Simulation summary

Q: What does r2SCAN+U, with HSE06's ε∞ give for SrNi4O8 (R-3m, rhombohedral)?
A: The highest optical phonon frequency for q → 0 including the nonanalytic term is 673 cm⁻¹.

Task: estimate the DFT-r2SCAN result for SrHfTeO6 (P312, trigonal).
Answer: B0 97 GPa

Task: estimate the r2SCAN+U result for Ca3FeMoO7 (Cm, monoclinic).
Answer: ΔHf -2.61 eV atom⁻¹

Task: estimate the r2SCANh result for ZnHfN2 (P3m1, trigonal).
Answer: static dielectric constant 31.8

Q: What does r2SCAN+rVV10 give for a (001)-oriented surface of CaTiN2 (P4/nmm, tetragonal)?
A: The IP is 3.24 eV.

Task: estimate the r2SCAN+rVV10 result for Pd3P2S8 (P-3m1, trigonal).
Answer: total magnetic moment per atom 0.00 μB/atom

Task: estimate the vdW-DF-cx result for ordered MoTe0.5S1.5 (P3m1, trigonal).
Answer: cell volume per atom 19.1 Å³/atom

Task: estimate the DFT-r2SCAN result for CuCoBr4 (I-4, tetragonal).
Answer: crystal density 4.09 g/cc, decomposition energy ΔEd (compound minus competing phases) 36 meV/atom and cohesion energy 2.83 eV atom⁻¹

Q: What does DFT-r2SCAN give for Heusler SmCu2In?
A: The 300 K resistivity of 8-nm-wide square nanowires from r2SCAN, corrected for spin-orbit interaction where applicable is 35.6 uOhm cm, the r2SCAN Drude scattering time τ of electrons at room temperature, including any SOC correction is 10.9 fs, the ρph(77 K) from Ziman's resistivity formula is 4.23 uOhm cm, the ħω_p (r2SCAN, incl. any SOC correction) is 4.67 eV, the relative increase in electron-phonon resistivity with temperature at room temperature in r²SCAN (spin-orbit correction included, if any) is 0.345 % per K and the maximum-to-minimum directional resistivity ratio from r2SCAN with any spin-orbit coupling correction is 1.00.

Q: What does DFT-HSE06 give for Bi3ScO6 (Ia-3, cubic)?
A: The calculated bandgap is 3.26 eV.

Q: What does r2SCAN+rVV10 give for ZnGe(PO4)2 (P3221, trigonal)?
A: The total magnetic moment per atom is 0.00 μB/atom.

Task: estimate the DFT-HSE06 result for LiSiON (Pca21).
Answer: calculated minimum direct band gap 7.20 eV

Task: estimate the DFT-r2SCAN result for a (001)-oriented surface of CuCrSnS4 (P4122, tetragonal).
Answer: surface energy σ 0.62 J/m^2

Q: What does Boltzmann equation in r2SCAN give for CaGd4O7 (C2/m, monoclinic) (temperature: 300) (remark: without scattering by spins)?
A: The mean phonon thermal conductivity at room temperature calculated with the r2SCAN functional is 4 W m-1 K-1, the r2SCAN BTE phonon thermal conductivity κph in the direction of poorest heat conduction at room temperature is 3.22 W m-1 K-1 and the r2SCAN Boltzmann-transport lattice thermal conductivity anisotropy (highest/lowest direction) at room temperature is 1.60.

Task: estimate the DFT-r2SCAN result for GaAl2N3 (Cmc21, orthorhombic) (temperature: 300, grain: 20).
Answer: largest eigenvalue of κ_lat (r2SCAN, phonon BTE, T = 300 K) 116.85 W m-1 K-1, isotropic average of the lattice thermal conductivity tensor at room temperature without isotopic disorder (phonon Boltzmann equation, r2SCAN meta-GGA) 115.42 W m-1 K-1, 4-phonon to total scattering rate ratio for heat-carrying modes (phonon BTE, r2SCAN, 300 K) 1.7 %, phonon mean free path at which the normalized cumulative κL reaches 0.5 (BTE with r2SCAN, T = 300 K) 674.0 nm, aa component of the lattice thermal conductivity tensor at room temperature (BTE with r2SCAN force constants) 105.68 W m-1 K-1 and r2SCAN lattice thermal conductivity κL in the b direction at room temperature from the phonon Boltzmann equation 111.48 W m-1 K-1

Q: What does Ziman's formula (on r2SCAN's electron-phonon coupling, with PBEsol's spin-orbit correction) give for HfTa3C4 (Pm-3m, cubic)?
A: The relative increase in electron-phonon resistivity with temperature at room temperature in r²SCAN (spin-orbit correction included, if any) is 0.394 % per K.

Q: What does r2SCAN with the coupling to phonons give for ScTi4N5 (Immm, orthorhombic)?
A: The Sommerfeld coefficient γ (r2SCAN, SOC-corrected where applicable) is 14.64 mJ/(mol K²).

Task: estimate the r2SCAN+U result for ScV2O6 (P21, monoclinic) (temperature: 300, grain: 20) (remark: without scattering by spins).
Answer: lattice thermal conductivity along the most conductive direction at room temperature (BTE, r2SCAN+U) 5.27 W m-1 K-1, κl,avg (300 K, isotopically pure, BTE, r²SCAN+U) 4.18 W m-1 K-1, a-axis lattice thermal conductivity κ_lat at room temperature (r2SCAN+U, phonon BTE) 3.53 W m-1 K-1, lattice contribution to the thermal conductivity along b at room temperature (Peierls–Boltzmann equation, r2SCAN with a Hubbard U correction) 3.76 W m-1 K-1 and κph ∥ c (300 K, BTE, r2SCAN with Hubbard U) 5.26 W m-1 K-1

Task: estimate the DFT-HSE06 result for wolframite-type MnMoO4 (P2/c).
Answer: total magnetic moment per atom 0.00 μB/atom

Q: What does DFT-r2SCAN give for YPd (Pnma, orthorhombic)?
A: The electrical resistivity due to phonon scattering at room temperature in the direction of highest conductivity, calculated with r²SCAN is 20.58 uOhm cm.

Task: estimate the Boltzmann equation in the hybrid HSE06 result for SrLa2O4 (Fd-3m, cubic) (temperature: 600).
Answer: HSE06-BTE ⟨κl⟩ at 600 K 3.80 W m-1 K-1, min. principal κL (600 K, BTE, HSE06) 3.80 W m-1 K-1, max/min LTC anisotropy at 600 K (DFT-HSE06 + BTE) 1.00, average phonon linewidth-to-frequency ratio at 600 K from the Boltzmann transport equation with HSE06 6.52 % and off-diagonal share of the lattice thermal conductivity at 600 K in an HSE06 BTE calculation 11.59 %

Task: estimate the r2SCAN+U result for wolframite-type GaTaO4.
Answer: ΔHf -2.79 eV atom⁻¹

Q: What does r2SCAN+rVV10 give for Ca3SbN (Pm-3m, cubic)?
A: The cell volume per atom is 22.5 Å³/atom.
Experimentally, Ca3SbN (Pm-3m) has a volume of 22.87 Å³/atom (diffraction).

Task: estimate the derived from AMSET without the carriers' screening of phonons (r2SCAN's bands fitted to HSE06's, with spin-orbit coupling), and from the phonons' Boltzmann equation (r2SCAN+rVV10) result for ZnTe (F-43m).
Answer: ZT_max (p-type, T = 900 K, κph scaled from 300 K) 0.311